cubic Ru5Cu3 (Im-3m), at 6 GPa by PBEsol -> lattice constant a 5.866 Å, density 11.45 g/cm³, mean distance to the nearest neighbour 2.540 Å, shortest distance from Ru to its first shell of neighbours 2.540 Å, longest distance from Ru to its first shell of neighbours 2.540 Å, change in volume -2.189 %
monoclinic Sr3Ni10O17 (C2/m) by PBE+U -> lattice constant a 9.835 Å, lattice constant b 5.678 Å, lattice constant c 12.82 Å, β of the conventional cell 105.4 °
orthorhombic Zr3WRu2Si3 (Amm2), -1.5% biaxial strain in the (001) plane by PBE -> lattice constant a 3.482 Å, lattice constant b 11.71 Å, lattice constant c 7.050 Å, density 8.596 g/cm³, mean distance to the nearest neighbour 2.565 Å, shortest distance from Ru to its first shell of neighbours 2.418 Å
NiMn (P4/mmm), +0.75% uniaxial strain along [001] by PBEsol -> lattice constant a 2.472 Å, lattice constant c 3.599 Å, density 8.581 g/cm³, mean distance to the nearest neighbour 2.472 Å, shortest distance from Ni to its first shell of neighbours 2.472 Å, longest distance from Ni to its first shell of neighbours 2.509 Å [measured: unstrained NiMn (P4/mmm): a = 2.61, c = 3.49 Å (diffraction)]
orthorhombic AlB3N4 (Imm2), at 1.5 GPa by r2SCAN+D3(BJ) -> lattice constant a 2.628 Å, lattice constant b 12.35 Å, lattice constant c 4.688 Å, density 2.520 g/cm³, mean distance to the nearest neighbour 1.494 Å, shortest distance from Al to its first shell of neighbours 1.652 Å
InP3O9 (Cc), -0.8% biaxial strain in the (001) plane by PBE -> lattice constant a 13.70 Å, lattice constant b 6.640 Å, lattice constant c 9.872 Å, density 3.261 g/cm³, mean distance to the nearest neighbour 1.571 Å, shortest distance from P to its first shell of neighbours 1.492 Å [measured: unstrained InP3O9 (monoclinic, Cc): density = 3.44 g/cm³ (calculated from lattice parameters)]
A15 V3Ge (Pm-3n) by PBE -> lattice constant a 4.764 Å, density 6.923 g/cm³, mean distance to the nearest neighbour 2.453 Å [measured: a = 4.76 Å (beta-W type (A15))]
monoclinic PbCdS2 (Cm), -0.75% uniaxial strain along [001] by PBE -> lattice constant a 21.14 Å, lattice constant b 4.080 Å, lattice constant c 6.995 Å, density 6.712 g/cm³, mean distance to the nearest neighbour 2.802 Å, shortest distance from Pb to its first shell of neighbours 2.910 Å